First-principles data

Within r²SCAN, cherepanovite (rhodium monoarsenide) (+1.6% [001] uniaxial strain) is found to have a largest As–ligand distance in the first coordination shell of 2.664 angstrom and a strain averaged over the two transverse directions of -0.516 %.
Fe6Ga2N (space group Fm-3m) was studied in r²SCAN+SOC, where its computed band gap equals 0.0 eV.
CuAg6 (space group #166) (at 10 GPa) was studied in EAM (force field), where its average volume per atom equals 15 Å3/atom.
HgZn3SSe3 (space group #8) (biaxially strained by +1.2% in the (001) plane) was studied in GGA-PBEsol, where its me* equals 0.06 mₑ.
Within WC, Tl2LiCrH6 (space group P-3m1) is found to have an average volume per atom of 12 Å3/atom.
β-indium monoselenide ([1-100]–[11-20] shear strain: +1.2%) was studied in TM, where its computed lowest direct bandgap equals 0.748 eV. Measurements on unstrained InSe (P63/mmc) find a band gap of 1.34 eV (12 K, photoluminescence).
ZrTiN2 (space group #12) (-4.5% axial strain along [100] at fixed cross-section) was studied in MS2, where its density of states within about 0.2 eV of the Fermi energy equals 0.359 states/eV per atom.
Pt2NiTi3 (space group R3m) was studied in r²SCAN+rVV10, where its formation energy from the elements equals -0.4 eV per atom.
Within r²SCAN, CdPb2ZnO4 (space group Imm2) (at 7.5 GPa) is found to have an average volume per atom of 15 Å3/atom.
Pt5Pd3 (space group R-3m) was studied in GGA-PBEsol, where its average volume per atom equals 15 Å3/atom.
Within r²SCAN+rVV10, Sn4H8N2S2 (space group #15) is found to have a formation energy from the elements of 0.2 eV per atom.
Within HSE, BaZrN2 (space group P4/nmm) (-1.5% uniaxial strain along [001]) is found to have a strain averaged over the two transverse directions of 0.398 %.
Ta3VO8 (space group #121) was studied in HISS, where its magnetic moment equals 0.3 μB per atom.
Cs2PdSe2 (space group #71) was studied in HLE17, where its hole effective mass (harmonic mean over directions) equals 1.835 mₑ.
Within HSE, Sr2RuFeS6 (space group #12) is found to have a computed band gap of 0.0 eV.
Within DFT-LDA, Ag3CrH6 (space group #12) is found to have a computed band gap of 0.0 eV.